First-principles data

[RS-DDH+SOC] CdGeI4 in P2/m, No. 10: calculated energy gap = 2.54 eV
[HISS+SOC] cubic antiperovskite Sr3SiO: calculated energy gap = 0.42 eV; vs experimental value: Sr3SiO (Pnma): band gap 0.84 eV (powder, diffuse reflectance)
[r2SCAN+D3(BJ)] FeNO2F6 in Cmmm, No. 65, at a pressure of 6 GPa (remark: without LO-TO splitting): ω_max(Γ) = 2462 1/cm
[DFT-LDA] Pd3Ge in I4/mcm: density of states within about 0.4 eV of the Fermi energy = 0.329 states/eV per atom
[DFT (PBEsol)] CuYIn in P63/mmc: density ρ = 7.101 g/cm3, nearest-neighbor distance averaged over all atoms = 2.804 angstrom, a = 4.556 angstrom, length of lattice vector c = 6.954 angstrom, mean bond length between the In site and its 10 nearest neighbours = 3.029 angstrom
[r2SCAN meta-GGA] Mg2Zn2Se3Te in Cm: density ρ = 5.009 g/cm3, nearest-neighbor distance averaged over all atoms = 2.529 angstrom, a = 13.75 angstrom, lattice constant b = 3.927 angstrom, length of lattice vector c = 6.886 angstrom, lattice angle β of the conventional cell = 104.1 degrees
[rVV10] Al2IClBr4 in P1, No. 1 (remark: doubtful: it relaxed to a cell whose proportions differ from the given one's by over 8%): formation energy per atom = -1.35 eV atom⁻¹
[r2SCAN+D3(BJ)-ATM] BaSnF6 in R-3m: static k value = 8.2
[MACE-MPA-0 (machine-learned potential)] In3AlNP3 in Cm, No. 8, +3.6% shear deformation between [001] and [010]: softest optical mode frequency at q = 0 (negative if unstable) = 57.62 1/cm
[r2SCAN meta-GGA] ScAgCuIn in F-43m, No. 216, (001)-plane biaxial strain: +2%, cell clamped out of plane: density of states within about 0.2 eV of the Fermi energy = 0.373 states/eV per atom, avg. Fermi velocity v_F = 6.192 10⁵ m/s, strain energy = 9.061 meV atom⁻¹, avg. in-plane stress (+ = tension) = 3.838 GPa
[SevenNet-0 (machine-learned potential)] Y3AlN4 in R3m, No. 160: formation energy per atom = -1.34 eV atom⁻¹
[revM06] ordered AlP0.25As0.75 in P-4m2, No. 115: calculated energy gap = 3.22 eV
[DFT (PBEsol)] ScInAlN3 in P3m1, -2.25% uniaxial strain along [1-100], other dimensions held: strain energy = 7.424 meV atom⁻¹, uniaxial stress σ (positive in tension) = -9.812 GPa
[DFT (PBEsol)] InTaF6 in R-3m, No. 166: volume = 17.1 Å^3/atom
[DFT (PBEsol)] Na2SrBr4 in C2/m: static k value = 6.2
[r2SCAN meta-GGA] Y3TiN4 in Cmmm, No. 65: calculated energy gap = 0.00 eV